First-principles data

compound & space group & case & theory & remark & result & measured \\
\hline
BaAuZn2Pb & I4mm & - & DFT-PBEsol & - & atomic volume 24.3 Å³/atom & - \\
B2 PtAl & Pm-3m, cubic & - & DFT-r2SCAN & - & mass density 12.80 g/cm³; average nearest-neighbor distance 2.655 Å; a 3.066 Å; average nearest-neighbor distance at the 8-coordinate Pt site 2.655 Å & PtAl (P213): density 12.8 g/cm³ (X-ray) \\
hexagonal ZrScGa$_4$ & P6/mmm, hexagonal & - & rev-vdW-DF2 & - & density of states within about 0.2 eV of the Fermi energy 0.295 states/eV per atom & - \\
monoclinic FePtAs$_6$ & C2/m, monoclinic & - & PET-OMat-S (machine-learned potential) & - & incompressibility 116 GPa & - \\
trigonal BaAlGeH & P3m1, trigonal & under uniaxial strain of +1.5% in the [0001] direction, other dimensions fixed & DFT-PBEsol & without LO-TO splitting & highest-frequency Γ mode without LO–TO splitting 1240 cm⁻¹ & unstrained BaAlGeH (P3m1): highest zone-centre phonon 1250 cm⁻¹ (powder, infrared and inelastic neutron scattering) \\
trigonal Mo$_3$Co$_4$Sn$_2$ & P-3m1, trigonal & sheared by +2.25% between the [1-100] and [0001] axes & r²SCAN+rVV10 & - & density of states within about 0.2 eV of the Fermi energy 0.569 states/eV per atom; near-E$_F$ spin polarization 26.54 %; largest local magnetic moment (spin contribution) 1.674 μB & - \\
C5H10N2NiO8 & P-1 & at 2 GPa & r²SCAN+rVV10 & without LO-TO splitting & highest-frequency Γ mode without LO–TO splitting 3574 cm⁻¹ & - \\
MnAu2Ag6 & P-1 & +1% uniaxial strain along [100] & HISS & - & density of states within about 0.2 eV of the Fermi energy 0.238 states/eV per atom; near-E$_F$ spin polarization -5.93 %; largest local magnetic moment (spin contribution) 4.630 μB & - \\
orthorhombic bismuth telluride & Fdd2, orthorhombic & biaxial ε$_∥$ = -1%, (100) plane & DFT-PBEsol & - & strain energy E$_s$ 0.797 meV per atom; direction-averaged in-plane stress σ$_{ip}$ (positive for tension) -0.372 GPa & - \\
beta-HgS & F-43m & - & DFT-PBEsol & - & reflectance at 589 nm 30.11 %; index of refraction at 589 nm 3.151; extinction coefficient at 589 nm 0.896; index of refraction at 193 nm 2.087; extinction coefficient at 193 nm 1.239 & refractive index 3.37 (at 589 nm, 4-coordinate polymorph) \\
fluorite-type PtSn$_2$ & - & biaxial ε$_∥$ = -0.75%, (111) plane & PET-OMat-S (machine-learned potential) & - & atomic volume 23.3 Å³/atom & unstrained PtSn2 (Fm-3m): volume 22.19 Å³/atom (diffraction) \\
In3Y4BN8 & P3m1 & at 2.5 GPa & BLYP & - & computed direct band gap 0.511 eV & - \\
trigonal Mg6SSeTe4 & P3m1 & [0001]–[11-20] shear strain: +1.12% & DFT-PBEsol & - & harmonic mean of the directional hole effective masses 0.551 mₑ; strain energy E$_s$ 0.124 meV per atom; shear stress 0.118 GPa & - \\
rhombohedral RbBrCl$_2$ & R-3m, rhombohedral & biaxial ε$_∥$ = +2%, (0001) plane & RS-DDH & - & computed direct band gap 5.376 eV & - \\
orthorhombic carbon ditelluride & Pbcn, orthorhombic & biaxial ε$_∥$ = +1.2%, (001) plane & HSE06+D3 & doubtful & m$_e$* 0.77 mₑ & - \\
hexagonal ScAuAl & P-62c, hexagonal & biaxial ε$_∥$ = +0.8%, (10-10) plane & DFT-HSE06 & - & computed band gap 0.00 eV & - \\
orthorhombic PuCoC$_2$ & Amm2, orthorhombic & biaxial ε$_∥$ = +1.5%, (001) plane & DFT-PBEsol & - & total magnetic moment per atom 1.20 Bohr magnetons per atom & - \\
wurtzite GaP & P63mc & +3.38% shear strain between [1-100] and [11-20] & SCAN & - & harmonic mean of the directional hole effective masses 0.276 mₑ; strain energy E$_s$ 4.095 meV per atom; shear stress 1.927 GPa & unstrained GaP (sphalerite, F-43m): hole mass 0.67 m_e \\
CeFe2Al3 intermetallic & #191 & - & DFT-PBEsol & not the ground state & incompressibility 95 GPa & - \\
WTi2S6 & P-6m2 & - & DFT (LDA) & - & density of states within about 0.2 eV of the Fermi energy 0.268 states/eV per atom & - \\
tetragonal Cs$_5$AuO$_2$Te & P4/mmm, tetragonal & +0.75% uniaxial strain parallel to [001] & revTPSS & doubtful & harmonic mean of the directional hole effective masses 1.877 mₑ & - \\
monoclinic RhNi$_2$Pt$_2$ & C2/m, monoclinic & - & DFT (LDA) & doubtful: the smearing may have much effect on the result & total magnetic moment per atom 0.16 Bohr magnetons per atom & - \\
rhombohedral NbW$_2$B$_6$ & R-3m, rhombohedral & - & DFT-r2SCAN & - & computed band gap 0.00 eV & - \\
trigonal Sn$_2$GeSe$_6$ & P-3m1, trigonal & - & r²SCAN+rVV10 & - & E$_f$ -0.33 eV atom⁻¹ & - \\
trigonal strontium metaniobate & P-31m, trigonal & biaxial ε$_∥$ = -2.4%, (0001) plane & DD-r²SCANH & - & computed direct band gap 6.379 eV & unstrained SrNb2O6 (P21/c): band gap 4.18 eV (powder, UV-vis diffuse reflectance absorption edge) \\
FeCo3Si2 & C2/m & - & DFT-PBEsol & - & total magnetic moment per atom 0.69 Bohr magnetons per atom & - \\
GaBPAs & R3m & -1.2% biaxial strain in the (0001) plane & evGW0@r²SCAN & - & computed band gap 1.38 eV & - \\
monoclinic C$_6$H$_8$Cl$_2$N$_2$Ni & P2/c, monoclinic & - & rVV10 & - & m$_e$* 2.07 mₑ & - \\
β-silicon nitride & P6$_3$/m, hexagonal & under uniaxial strain of -2.4% in the [0001] direction, other dimensions fixed & GFN1-xTB (tight binding) & - & m$_e$* 1.19 mₑ & Si3N4 (amorphous): electron mass 0.5 m_e (film, approximate value) \\
orthorhombic Ni$_3$AgCuGa$_3$ & Pmm2, orthorhombic & at 4 gigapascals & DFT-r2SCAN & - & a 2.708 Å; cell parameter along the b axis 7.299 Å; c-axis length 5.122 Å; mass density 9.131 g/cm³; average nearest-neighbor distance 2.441 Å; minimum distance from Cu to its nearest neighbors 2.504 Å & - \\
orthorhombic Fr$_3$RbCu$_4$ & Pmmm, orthorhombic & - & DFT-r2SCAN & - & atomic volume 40.0 Å³/atom & - \\
monoclinic In$_3$Al$_2$PSb$_4$ & C2, monoclinic & biaxial ε$_∥$ = -3%, (001) plane & evGW@r²SCAN & - & computed direct band gap 1.499 eV & - \\